Calculated properties

* HfNbN₂ (space group P6̄m2, #187), neutral Cᵢ defect, 48-atom cell, from the pure elements: DFT (r2SCAN) formation energy 4.87 eV
* Nb₄Ru₅Zn (space group P4/mmm, #123), (110) face, 6.7 Å film: hybrid DFT (HSE06) (remark: doubtful: it includes the strain energy of another functional's geometry) surface energy 2.26 J/m²
* Sc₃Ag₂Ga₄ (space group C2/m, #12), (001) face, 21.8 Å film: DFT (r2SCAN) mean distance to the nearest neighbour 2.673 Å, distance between the film's outermost nuclei 20.18 Å, shortest distance between two atoms 2.524 Å
* Zr2O (space group P-3m1): SevenNet-l3i5 (machine-learned potential) (remark: doubtful: it relaxed to a cell whose proportions differ from the given one's by over 8%) volume 15.8 Å³ per atom
* Y₅Ru₄Ni (space group P4/mmm, #123), (101) face, 9.9 Å film: hybrid DFT (HSE06) work function 3.23 eV
* Ag₅Cu₄ (space group Fmmm, #69), (010) face, 6.1 Å film: MEAM (force field) surface energy 1.05 J/m²
* ScAl4N5 (space group Cm), C substituting for N (site 4 of 5), 1 in 15: hybrid DFT (HSE06) (remark: doubtful) theoretical widest gap near the Fermi level 2.157 eV; vs experimental value: Sc0.20Al0.80N (wurtzite, P63mc): band gap 5.4 eV (film, optical absorption)
* Ti₂TaMn₃ (space group P4/mmm, #123), (101) face, 11.3 Å film: DFT (r2SCAN) (remark: doubtful) mean distance to the nearest neighbour 2.508 Å, distance between the film's outermost nuclei 10.05 Å, shortest distance between two atoms 2.432 Å
* Ba₂CdSe₂F₂ (space group P4̄m2, #115), neutral Va(Se) defect, 28-atom cell, from the pure elements: MS-B86bl (remark: doubtful: it includes the strain energy of another functional's geometry) formation energy 2.81 eV
* Y₃Zn₂Ga (space group P4/mmm, #123), (110) face, 5.0 Å film: DFT (PBEsol) density of states within about 0.2 eV of the Fermi level 1.402 states/eV per atom
* double perovskite Cs2NaSbCl6 (space group Fm-3m), neutral Na interstitial, 30-atom cell: TASK net spin moment of the cell 1.009 μB, largest spin moment on one atom 0.414 μB
* double perovskite NaBa₂O₆I, (110) face, 8.8 Å film: DFT (PBEsol) surface energy 0.80 J/m²
* TaRuNiSi3 (space group Cm): DFT (PBEsol) density of states within about 0.4 eV of the Fermi level 0.389 states/eV per atom
* FeNiZn₂ (space group P4/mmm, #123), (110) face, 5.5 Å film: hybrid DFT (HSE06) magnetic moment 0.74 μB per atom
* BaEuH₂Cl₂ (space group Imma, #74): hybrid DFT (HSE06) magnetic moment 1.17 μB per atom
* BaMo₆Te₈ (space group R3̄, #148): MS-PBEl (remark: doubtful: the average over energy may be far from the value at the Fermi level itself, and can even change the other way) density of states within about 0.4 eV of the Fermi level 0.323 states/eV per atom